Crystal  Space group  System  Theory  Remark  Result  measured
β-HgS  F-43m, cubic  -  WC  -  Voigt–Reuss–Hill shear modulus 15.05 GPa; Young's modulus (Voigt–Reuss–Hill average) 41.65 GPa; elastic constant C11 70.05 GPa; elastic constant C12 54.58 GPa; elastic constant C44 23.44 GPa; Voigt-Reuss-Hill Poisson ratio ν_VRH 0.384  C11 81.3 GPa (β, 300 K), C12 62.2 GPa (cubic), C44 26.4 GPa (β, 300 K)
tetragonal ordered AlAs0.5Sb0.5  P-4m2, tetragonal  -  DFT-PBE  -  Voigt–Reuss–Hill shear modulus 33.84 GPa; Young's modulus (Voigt–Reuss–Hill average) 84.76 GPa; elastic constant C11 108.6 GPa; elastic constant C12 21.61 GPa; elastic constant C13 41.28 GPa  -
monoclinic PtV2P2Br2  C2/m, monoclinic  -  SevenNet-l3i5 (machine-learned potential)  -  Voigt–Reuss–Hill shear modulus 33.13 GPa; Young's modulus (Voigt–Reuss–Hill average) 87.83 GPa  -
orthorhombic Co4NiSi10  Immm, orthorhombic  -  GFN1-xTB (tight binding)  -  Voigt–Reuss–Hill shear modulus 41.51 GPa; Young's modulus (Voigt–Reuss–Hill average) 114.1 GPa  -
monoclinic IrCoSi2  P2_1, monoclinic  -  PET-OMat-S (machine-learned potential)  -  Voigt–Reuss–Hill shear modulus 79.90 GPa; Young's modulus (Voigt–Reuss–Hill average) 215.2 GPa  -
Hf4CN3  Pm-3m  at 7.5 GPa  DFT-PBEsol  doubtful  Voigt–Reuss–Hill shear modulus 200.0 GPa; Young's modulus (Voigt–Reuss–Hill average) 493.2 GPa; elastic constant C11 690.4 GPa; Voigt-Reuss-Hill Poisson ratio ν_VRH 0.233; v_L (polycrystal) 6.385 km s⁻¹; transverse sound velocity v_t of the polycrystalline aggregate 3.767 km s⁻¹  -
orthorhombic InAl5Sb2As4  Pmm2, orthorhombic  -  SevenNet-l3i5 (machine-learned potential)  -  Voigt–Reuss–Hill shear modulus 24.38 GPa; Young's modulus (Voigt–Reuss–Hill average) 64.04 GPa; Voigt-Reuss-Hill Poisson ratio ν_VRH 0.314; estimated Vickers hardness (empirical correlation) 3.681 GPa; v_L (polycrystal) 4.680 km s⁻¹; transverse sound velocity v_t of the polycrystalline aggregate 2.439 km s⁻¹  -
tetragonal Au2Ag3Cu3  P4mm, tetragonal  -  EAM (force field)  -  Voigt–Reuss–Hill shear modulus 34.81 GPa; Young's modulus (Voigt–Reuss–Hill average) 95.62 GPa; elastic constant C11 156.8 GPa; elastic constant C12 107.5 GPa; elastic constant C13 116.4 GPa; elastic constant C33 139.7 GPa  -
tetragonal RuCoNiSi6  I4mm, tetragonal  -  MACE-MPA-0 (machine-learned potential)  -  Voigt–Reuss–Hill shear modulus 38.64 GPa; Young's modulus (Voigt–Reuss–Hill average) 107.9 GPa; elastic constant C11 225.0 GPa; elastic constant C12 118.3 GPa; elastic constant C13 169.5 GPa; elastic constant C33 214.1 GPa  -
hexagonal Cs2Se  P6_3/mmc, hexagonal  -  PET-MAD-S 1.6 (machine-learned potential)  -  Voigt–Reuss–Hill shear modulus 7.45 GPa; Young's modulus (Voigt–Reuss–Hill average) 19.55 GPa; elastic constant C11 32.95 GPa; elastic constant C12 24.35 GPa; elastic constant C13 6.56 GPa; elastic constant C33 24.31 GPa  -
rhombohedral ordered InGa0.5Al0.5S3  R3, rhombohedral  -  MACE-MPA-0 (machine-learned potential)  -  Voigt–Reuss–Hill shear modulus 16.92 GPa; Young's modulus (Voigt–Reuss–Hill average) 47.05 GPa; elastic constant C11 118.7 GPa; elastic constant C12 71.29 GPa; elastic constant C13 39.34 GPa; elastic constant C33 111.5 GPa  -
cubic Li3NbS4  P-43m, cubic  on the lattice of Li3CrS4  DFT-r2SCAN  -  Voigt–Reuss–Hill shear modulus 6.96 GPa; Young's modulus (Voigt–Reuss–Hill average) 18.19 GPa; elastic constant C11 40.01 GPa; elastic constant C12 3.37 GPa; elastic constant C44 3.15 GPa  -
hexagonal Mn3Fe3Pb2  P-6m2, hexagonal  -  PET-OMat-S (machine-learned potential)  -  Voigt–Reuss–Hill shear modulus 40.10 GPa; Young's modulus (Voigt–Reuss–Hill average) 98.22 GPa; elastic constant C11 105.0 GPa; elastic constant C12 34.62 GPa; elastic constant C13 31.09 GPa; elastic constant C33 133.6 GPa  -
zinc-blende Sn0.5Ge0.5  -  -  WC  -  Voigt–Reuss–Hill shear modulus 30.34 GPa; Young's modulus (Voigt–Reuss–Hill average) 76.22 GPa; energy per atom referenced to the P3m1 structure -53.08 meV atom⁻¹; Voigt-Reuss-Hill Poisson ratio ν_VRH 0.256; estimated Vickers hardness (empirical correlation) 4.582 GPa; v_L (polycrystal) 4.125 km s⁻¹  -
BaSrZr2O6  P4/mmm  -  rigid-ion Morse (force field)  -  Voigt–Reuss–Hill shear modulus 101.7 GPa; Young's modulus (Voigt–Reuss–Hill average) 257.0 GPa; elastic constant C11 387.0 GPa; elastic constant C12 78.61 GPa; elastic constant C13 77.21 GPa; elastic constant C33 387.9 GPa  -
Si3As4  P-43m  -  DFT (LDA)  -  Voigt–Reuss–Hill shear modulus 43.49 GPa; Young's modulus (Voigt–Reuss–Hill average) 107.6 GPa; elastic constant C11 110.1 GPa; elastic constant C12 47.35 GPa; elastic constant C44 54.12 GPa  -
Rb2Na2Se3S3  Cm  -  PET-MAD-S 1.6 (machine-learned potential)  -  Voigt–Reuss–Hill shear modulus 10.26 GPa; Young's modulus (Voigt–Reuss–Hill average) 26.05 GPa; Voigt-Reuss-Hill Poisson ratio ν_VRH 0.270; v_L (polycrystal) 3.186 km s⁻¹; transverse sound velocity v_t of the polycrystalline aggregate 1.788 km s⁻¹; elastic-constant Debye temperature T_D 194.0 K  -
tetragonal ordered Zn0.2Hg0.8S  I-4m2, tetragonal  -  DFT-r2SCAN  -  Voigt–Reuss–Hill shear modulus 17.25 GPa; Young's modulus (Voigt–Reuss–Hill average) 47.37 GPa; elastic constant C11 90.19 GPa; elastic constant C12 38.23 GPa; elastic constant C13 56.18 GPa  -
tetragonal ordered BaZr0.5Ti0.5O3  P4mm, tetragonal  -  rigid-ion Morse (force field)  doubtful  Voigt–Reuss–Hill shear modulus 96.01 GPa; Young's modulus (Voigt–Reuss–Hill average) 242.6 GPa; elastic constant C11 310.7 GPa; elastic constant C12 96.79 GPa; elastic constant C13 104.1 GPa; elastic constant C33 305.5 GPa  -
RbAlO2  Fd-3m  -  PET-OMat-S (machine-learned potential)  -  Voigt–Reuss–Hill shear modulus 41.97 GPa; Young's modulus (Voigt–Reuss–Hill average) 108.8 GPa; elastic constant C11 112.9 GPa; elastic constant C12 76.90 GPa; elastic constant C44 73.16 GPa; Voigt-Reuss-Hill Poisson ratio ν_VRH 0.296  -
rock-salt GeS  Fm-3m  -  SCAN  -  Voigt–Reuss–Hill shear modulus 53.18 GPa; Young's modulus (Voigt–Reuss–Hill average) 127.8 GPa; elastic constant C11 190.7 GPa; elastic constant C12 11.63 GPa; elastic constant C44 37.00 GPa  -
cubic La3Pt3Sb4  I-43d, cubic  -  PET-MAD-S 1.6 (machine-learned potential)  -  Voigt–Reuss–Hill shear modulus 31.12 GPa; Young's modulus (Voigt–Reuss–Hill average) 81.15 GPa; elastic constant C11 107.3 GPa; elastic constant C12 49.67 GPa; elastic constant C44 32.75 GPa; Voigt-Reuss-Hill Poisson ratio ν_VRH 0.304  -
2H-CuInO2  -  -  DFT-PBEsol  -  Voigt–Reuss–Hill shear modulus 37.01 GPa; Young's modulus (Voigt–Reuss–Hill average) 101.7 GPa; elastic constant C11 178.3 GPa; elastic constant C12 77.58 GPa; elastic constant C13 109.2 GPa  -
zinc-blende InSb  -  -  r²SCAN+rVV10  -  Voigt–Reuss–Hill shear modulus 22.34 GPa; Young's modulus (Voigt–Reuss–Hill average) 57.45 GPa; elastic constant C11 64.29 GPa; elastic constant C12 34.80 GPa; elastic constant C44 29.52 GPa; Voigt-Reuss-Hill Poisson ratio ν_VRH 0.285  shear modulus 22.1 GPa (isotropic average of measured elastic constants), Young's modulus 61.9 GPa (zincblende, isotropic polycrystal average), C11 64.7 GPa (single crystal, 298 K), C12 36.7 GPa (zincblende, 298 K), C44 30.2 GPa (cubic ZnS structure), Poisson's ratio 0.27 (sphalerite)